The (100) surface of MgCuP (Pnma) (9.7 Å film) was studied in DFT-PBEsol, where its calculated electronic band gap equals 0.0 eV.
LiAg2Cd (Fm-3m) was studied in DFT-PBEsol, where its lattice parameter along the a axis equals 6.468 Å, its mass density equals 8.226 g/cm^3, its average nearest-neighbor distance ⟨dNN⟩ equals 2.801 Å and its shortest interatomic distance d_min equals 2.801 Å.
Within rev-vdW-DF2, a two-dimensional crystal of GeSb2Se2Te2 (R3m) (1-layer-thick film) is found to have a ΔEf of -0.1 eV per atom.
Within BLYP, Ge substituting for Si (next to 4 Al, 2 In and 3 Mg) in MgInAl2Si2 (Pmn21) (1 in 8) (remark: doubtful: it includes the strain energy of another functional's geometry) is found to have a substitution energy E_sub of -0.2 eV.
MgZnO2(11-20) surface (P3m1) (9.9 Å thick) was studied in HSE06+D3(BJ), where its calculated lowest direct bandgap equals 3.669 eV. Measurements on MgZnO2 (alloy, P63mc) find a band gap of 4.5 eV (film).
A neutral Mg monovacancy in MgAgSb (magnesium silver antimonide) (I-4m2) (+1.2% biaxial strain in the (001) plane, 24-atom supercell) was studied in DFT-PBEsol, where its average outward displacement of the defect's nearest neighbors equals -0.070 Å and its maximum host-atom displacement Δr_max equals 0.070 Å.
Within DFT-PBE, HfTiN2 (P4/mmm) is found to have a volume per atom of 11 Å3/atom.
Within DFT-PBE, a sheet of Sn4Se3S5 (remark: doubtful) is found to have an ionization potential of 6.3 eV.
monoclinic AlGaO3 (C2/m) was studied in HSE06@PBE, where its calculated electronic band gap equals 5.1 eV. In the lab, AlGaO3 (alloy, R-3c) shows a band gap of 6.45 eV (film, XPS energy-loss onset).
A two-dimensional crystal of Bi2BrI5 (Cm) (thickness of 2 layers) was studied in PET-OMat-S+D3(BJ) (machine-learned potential), where its cleavage energy Ecl equals 0.2 J m-2.
Within DFT-PBEsol, GaAlP2 (R3m) is found to have a lattice parameter along the a axis of 3.858 Å, a c lattice constant of 18.90 Å, a mass density of 3.245 g/cm^3, an average nearest-neighbor distance ⟨dNN⟩ of 2.361 Å and a shortest interatomic distance d_min of 2.361 Å.
Within PET-OMAD-S (machine-learned potential), AlIn3P2AsSb (Cm) is found to have a ΔEf of -0.2 eV per atom.
Within DFT-r2SCAN, Sc5InN6(100) surface (C2/m) (4.8 Å thick) is found to have an average nearest-neighbor distance ⟨dNN⟩ of 2.208 Å, a film thickness (nucleus to nucleus) of 3.155 Å and a shortest interatomic distance d_min of 2.195 Å.
B19 TiPd was studied in DFT-PBE, where its D(E) averaged from about 0.2 eV below to about 0.2 eV above EF equals 1.219 states/eV per atom and its average electron speed at the Fermi level equals 2.825 10⁵ m/s.
Within MACE-MPA-0 (machine-learned potential), PtNiSi (F-43m) is found to have a ΔEf of -0.6 eV per atom.
Ti2SeS (Imm2) was studied in DFT-r2SCAN, where its average electron speed at the Fermi level equals 2.336 10⁵ m/s.
Within DFT-PBE, Fe2PtNi(110) surface (Pmmm) (6.4 Å thick) is found to have an average nearest-neighbor distance ⟨dNN⟩ of 2.523 Å, a film thickness (nucleus to nucleus) of 4.349 Å and a shortest interatomic distance d_min of 2.486 Å.
Within DFT-PBEsol, W3Mo2(110) surface (C2/m) (4.2 Å thick) is found to have a surface energy per unit area of 3.5 J m-2.
The (11-20) surface of MgZnPI (P3m1) (8.5 Å film) was studied in DFT-PBEsol, where its ionization potential equals 5.6 eV.
Within r²SCAN+D3(BJ), Nb substituting for Ti in HfTiSe2Te2 (P3m1) (1 in 4) (remark: doubtful) is found to have a D(E) averaged from about 0.4 eV below to about 0.4 eV above EF of 0.318 states/eV per atom.
wurtzite InN (P63mc) was studied in DFT-HSE06, where its calculated lowest direct bandgap equals 0.573 eV. Measurements on it find a band gap of 0.7 eV (wurtzite, 298 K, approximate).
Hg3AsSe3SI (P63mc) was studied in PET-OMat-S+D3(BJ) (machine-learned potential), where its volume per atom equals 28 Å3/atom.
HfSnGe2O8 (I-4) was studied in DFT-r2SCAN, where its volume per atom equals 10 Å3/atom.
Within DFT-PBE, the (001) surface of TiO2 (Pnma) (9.1 Å film) is found to have an ionization potential of 6.6 eV. In the lab, TiO2 (P42/mnm) shows an ionisation energy of 7.36 eV (single crystal, (001) face, photoelectron spectroscopy).
InAlN2(100) surface (Pmn21) (6.6 Å thick) was studied in DFT (LDA) (remark: doubtful: it includes the strain energy of another functional's geometry), where its surface energy per unit area equals 1.7 J m-2.
Within SevenNet-l3i5 (machine-learned potential), příbramite (copper antimony diselenide) (Pnma) is found to have a volume per atom of 25 Å3/atom.
Zn-site Ga in MgCd2ZnS4 (P3m1) (1/4 substitution) was studied in DFT-PBEsol (remark: doubtful: the moment doesn't fit the electron count, so bands are partly filled on this k-mesh), where its total spin magnetic moment of the cell equals 0.668 Bohr magnetons and its largest on-site spin moment equals 0.176 Bohr magnetons.
A neutral Ti-on-Ta antisite in TaTiSe4 (P-6m2) (24-atom cell) was studied in PBE+D3(BJ), where its average outward displacement of the defect's nearest neighbors equals -0.017 Å and its maximum host-atom displacement Δr_max equals 0.081 Å.
Within DFT-PBE, a neutral O monovacancy (site 3 of 3) in NaLiTaNbO6 (C2) (relative to the pure elements, supercell of 30 atoms) is found to have a formation enthalpy of 5.5 eV.
Within DFT (LDA), Te-site Br in SnSiTe (P4/nmm) (1/8 substitution) (remark: doubtful: it includes the strain energy of another functional's geometry) is found to have a substitution energy E_sub of -1.2 eV.
The (100) facet of Fe2As (diiron arsenide) (P4/nmm) (7.1 Å thick) was studied in DFT-PBEsol, where its work function φ equals 4.6 eV.
TiMoGe2Si2(110) surface (F222) (4.2 Å thick) was studied in DFT (LDA), where its D(E) averaged from about 0.2 eV below to about 0.2 eV above EF equals 0.552 states/eV per atom.